ordered In0.8Al0.2P0.6As0.4 in R3m (-2.4% biaxial strain in (0001), no Poisson relaxation) was studied in DFT-PBE, where its electron effective mass equals 0.05 electron masses.
Pt3CoGeSi3 in Pm (under 16 GPa pressure) was studied in DFT-PBE, where its density of states within about 0.2 eV of the Fermi level equals 0.262 states/eV per atom.
Within DFT-PBE, the zirconium phosphide ZrP2 in Pnma is found to have a volume of 17 Å³ per atom. Measurements on ZrP2 (Pnma) find a volume of 16.69 Å³/atom (diffraction).
Co4GeSi3 in P21 was studied in SevenNet-l3i5 (machine-learned potential) (remark: without LO-TO splitting), where its highest zone-center phonon equals 424 cm⁻¹.
the hafnium vanadium oxide HfV2O6 in C222 (NM calculation) was studied in DFT-PBE, where its volume equals 21 Å³ per atom.
Mn2Pd3Ni3 intermetallic in P-4m2 was studied in DFT-r2SCAN, where its calculated band gap equals 0.0 eV.
Nb8Al2C3N3 in P-3m1 (+0.75% uniaxial strain parallel to [0001]) was studied in DFT-PBE, where its volume equals 13 Å³ per atom.
Within DFT-PBEsol, SiO2 in P6222 (+1.5% biaxial strain in the (0001) plane, other dimensions held) is found to have a lowest optical phonon at the zone centre (negative if imaginary) of 56.11 cm⁻¹.
Within AM05, the thorium manganese silicide ThMn2Si2 in I4/mmm (remark: not the ground state; doubtful: it includes the strain energy of another functional's geometry) is found to have a formation energy of -0.7 eV per atom.
the lithium silver copper arsenide Li4AgCuAs2 in R3m was studied in DFT-PBE, where its formation energy equals -0.5 eV per atom.
Within PET-MAD-S 1.6 (machine-learned potential), InAl2BAs4 in P3m1 is found to have a shear modulus (Hill average) of 39.51 GPa, a Young's modulus (Hill average) of 100.5 GPa, an elastic constant C11 of 121.2 GPa, an elastic constant C12 of 47.59 GPa, an elastic constant C13 of 37.79 GPa and an elastic constant C33 of 177.6 GPa.
the zirconium niobium nitride ZrNbN2 in P3m1 was studied in LDA (VWN), where its calculated band gap equals 0.0 eV.